Computed values

Within DFT-PBEsol, HfWN2 (hafnium tungsten nitride) (P-6m2, hexagonal) (remark: without LO-TO splitting) is found to have an ω_max(Γ) of 605 cm⁻¹.
Within DFT-PBEsol, FeNiO2 (iron nickel oxide) (C2/m, monoclinic) (+1% [010] uniaxial strain) is found to have a net magnetization of 0.00 μ_B/atom.
Within DFT-PBEsol, Mg2HfZrO6 (magnesium hafnium zirconium oxide) (Fm-3m, cubic) is found to have an average electron effective mass of 0.24 m0.
Within PW91, CdSnO2 (cadmium tin oxide) (P4/nmm, tetragonal) (under an applied pressure of 6 GPa) is found to have a density of states within about 0.2 eV of the Fermi energy of 0.181 states/eV per atom.
VW3 (Cmmm) (+0.8% biaxial strain in the (010) plane) was studied in PET-OMAD-S (machine-learned potential), where its mean atomic volume equals 15.2 Å^3/atom.
anti-K2NiF4-type Ca4P2O was studied in rev-vdW-DF2, where its computed lowest direct bandgap equals 1.480 eV.
Ga5BAs6 (Pmm2, orthorhombic) was studied in DFT-PBEsol, where its ΔHf equals -0.20 eV atom⁻¹.
orthorhombic barium titanate was studied in DFT-PBEsol, where its computed band gap equals 2.10 eV. In experiments on BaTiO3 (P4mm), the band gap is 3.05 eV (ceramic, 298 K).
layered hexagonal aluminum nitride (+0.75% equibiaxial strain in (10-10)) was studied in HSE06@PBE, where its computed lowest direct bandgap equals 4.426 eV. When AlN (F-43m) is measured, the smallest direct gap is 5.93 eV (film, spectroscopic ellipsometry).
A 2D sheet of tantalum dioxide (TaO2) was studied in DFT-PBEsol, where its mean nearest-neighbour distance equals 2.069 angstrom, its vertical distance between the top and bottom atoms equals 2.246 angstrom, its lattice parameter along the a axis equals 3.010 angstrom and its average O-site bond length (3 nearest neighbors) equals 2.069 angstrom.
Fe2CTe (Pmc21, orthorhombic) was studied in SCAN, where its net magnetization equals 0.47 μ_B/atom.
BiVC2 (P63mc) (-2.4% biaxial strain in the (0001) plane) was studied in PBE+D3(BJ) (remark: without LO-TO splitting), where its ω_max(Γ) equals 743 cm⁻¹.